First-principles data

PET-MAD-S 1.6 (machine-learned potential) gives YWN$_{3}$ in No. 26 an average volume per atom of 12.8 Å^3/atom.

rVV10 predicts that Sn2SSe3 in Cm (Cm order with 46% unlike pairs) has an average volume per atom of 32.0 Å^3/atom.

PBEsol gives ordered InAs$_{0.4}$P$_{0.4}$Sb$_{0.2}$ in No. 1 (ordered, space group P1, 56% unlike pairs) an average volume per atom of 28.0 Å^3/atom.

HSE06+D3 gives C$_{3}$H$_{5}$ClN$_{2}$S in No. 14 an average volume per atom of 12.4 Å^3/atom.

r2SCAN+D3(BJ) gives Na$_{2}$La$_{2}$AsCl$_{5}$ in No. 139 an average volume per atom of 31.3 Å^3/atom.

PBEsol predicts that TiRu2MoN4 in P-3m1 (at 6 GPa) has an average volume per atom of 9.5 Å^3/atom.

MACE-MPA-0 (machine-learned potential) predicts that Y$_{3}$Ni$_{2}$Au$_{3}$ in No. 189 has an average volume per atom of 20.3 Å^3/atom.

r2SCAN predicts that Mg$_{4}$Hg$_{2}$STe$_{5}$ in No. 156 has an average volume per atom of 25.9 Å^3/atom.

PET-OMAD-S (machine-learned potential) predicts that Zr$_{4}$GaSi in No. 97 (under an applied pressure of 1.5 GPa) has an average volume per atom of 19.0 Å^3/atom.

vdW-DF-C09 predicts that CdRhF$_{6}$ in No. 148 has an average volume per atom of 12.6 Å^3/atom.

HSE06 gives SrNiO$_{3}$ in No. 186 ((11-20)-plane biaxial strain: -1.5%) an average volume per atom of 11.8 Å^3/atom.

PET-MAD-S 1.6 (machine-learned potential) gives ordered CaMg$_{0.5}$Cd$_{1.5}$Ag$_{2}$ in No. 115 an average volume per atom of 23.2 Å^3/atom.

MACE-MPA-0 (machine-learned potential) predicts that MgCdZn2O4 in Pm (+1% biaxial strain in the (010) plane) has an average volume per atom of 13.5 Å^3/atom.

In experiments on unstrained Ca3SnO (Pm-3m), the volume is 22.59 Å³/atom (diffraction). WC gives antiperovskite Ca3SnO in Pm-3m (+1.5% biaxial strain in the (110) plane) an average volume per atom of 22.4 Å^3/atom.

MS1 gives PuSn in Fm-3m (remark: not the ground state) an average volume per atom of 29.7 Å^3/atom.

Measurements on unstrained TaSi2 (P6422) find a volume of 14.47 Å³/atom (diffraction). r2SCAN gives C40 TaSi$_{2}$ in No. 181 (+2% [11-20] uniaxial strain) an average volume per atom of 14.6 Å^3/atom.

mBEEF gives AgNi$_{2}$InSb in No. 156 an average volume per atom of 16.8 Å^3/atom.

r2SCAN gives CuV2O6 in P-1 (-2% uniaxial strain along [001]) an average volume per atom of 12.1 Å^3/atom.

In the lab, unstrained As2O3 (P21/c) shows a volume of 15.74 Å³/atom (diffraction). PET-OMat-S+D3(BJ) (machine-learned potential) gives As2O3 in R3m (-1% uniaxial strain along [1-100]) an average volume per atom of 18.0 Å^3/atom.

HSE06 predicts that CdMn3Se2Te2 in R3m (remark: not the ground state) has an average volume per atom of 30.2 Å^3/atom.

r2SCAN gives Sn2Zn5S7 in R3m an average volume per atom of 22.5 Å^3/atom.

r2SCAN predicts that ordered Ta$_{0.5}$Nb$_{0.5}$C in No. 164 (under an applied pressure of 12 GPa) has an average volume per atom of 12.6 Å^3/atom.

PBEsol predicts that TaAu in No. 123 has an average volume per atom of 17.0 Å^3/atom.

r2SCAN predicts that YUBi2 in P4/mmm has an average volume per atom of 33.0 Å^3/atom.